First-principles data

We ran HSE06 hybrid DFT on InGaS2 (space group P-1) and found that its calculated minimum vertical gap between the valence and conduction bands is 2.74 eV. When Cs2MnCrBr6 (space group I4/mmm) is calculated with r2SCAN+U+rVV10, the calculated minimum vertical gap between the valence and conduction bands is 1.10 eV. We ran HSE06 hybrid DFT on GeWO4 (space group Pmmn) and found that its calculated minimum vertical gap between the valence and conduction bands is 4.53 eV. When Tc2Ir7C (space group P-6m2) is calculated with r2SCAN meta-GGA, the mass density is 19.35 g/cm³, the energy above the convex hull of competing phases is 139 meV atom⁻¹, the E_coh is 7.02 eV per atom and the DOS at EF is 0.80 per eV per atom. When Li3NH(NH2) (space group Pm) is calculated with r2SCAN+rVV10, the calculated Eg is 2.4 eV. We ran PBEsol with the coupling to phonons on Y4SiAs2Br (space group I4/mmm) and found that its γ is 5.37 mJ/(mol K²). In the lab, LaBi2O4I (P4/mmm) shows a volume of 19.32 Å³/atom (diffraction). We ran r2SCAN+rVV10 on LaBi2O4I (space group P4/mmm) and found that its V/N is 19 Å³ per atom. When In3AlO6 (space group R3) is calculated with r2SCAN meta-GGA, the mass density is 6.73 g/cm³, the energy above the convex hull of competing phases is 61 meV atom⁻¹ and the E_coh is 4.94 eV per atom. We ran r2SCAN meta-GGA on BaCaTe2S6 (space group R3) and found that its mass density is 3.52 g/cm³, its energy above the convex hull of competing phases is 61 meV atom⁻¹ and its E_coh is 3.60 eV per atom. We ran r2SCAN meta-GGA on Mn2NH (space group P4/mmm) and found that its maximum local moment m_max is 3.22 μ_B, its magnetization is 0.07 T, its absolute value of the spin polarization at EF is 22 % and its energy of the lowest non-ferromagnetic order relative to the ferromagnetic state is -161 meV per magnetic atom. When ZrV2O6F2 (space group P-3m1) is calculated with r2SCAN meta-GGA, the formation energy from the elements is -3.0 eV per atom. When Ca2HfTaN4 (space group R-3m) is calculated with isotropic Eliashberg theory in PBEsol, the isotropic Eliashberg Tc is 9.4 K.